When Fe10O9F11 (P1) is calculated with HSE06, the calculated band gap is 1.7 eV.
We ran r2SCAN+rVV10 on BiCaSr (P4/nmm) and found that its calculated band gap is 0.0 eV.
We ran r²SCAN on ordered LaNi2Sb1.5P0.5 (P-4m2) and found that its calculated band gap is 0.0 eV.
When TlLi2PS4 (I-42m) is calculated with HSE06, the calculated band gap is 2.9 eV.
When C24H34N2O2Si2 (P-1) is calculated with HSE06, the calculated band gap is 5.1 eV.
When ordered In1.5Ga0.5O3 (Ia-3) is calculated with HSE06, the calculated band gap is 2.8 eV.
We ran r²SCAN on Ti3Fe2 (P4/mmm) and found that its calculated band gap is 0.0 eV.
When CoBF5 (C2/c) is calculated with HSE06, the calculated band gap is 5.0 eV.
When YAgW2O8 (P-1) is calculated with HSE06, the calculated band gap is 3.0 eV.
We ran HSE06 on K2CsBP2 (C2/c) and found that its calculated band gap is 2.4 eV.
As measured, NiMnO3 (rhombohedral, R-3) has a band gap of 2.2 eV (nanostructure, UV-visible absorption). When ilmenite-type NiMnO3 (R-3) is calculated with HSE06, the calculated band gap is 3.2 eV.
We ran HSE06 on NbCoMg30O32 (P4/mmm) and found that its calculated band gap is 1.7 eV.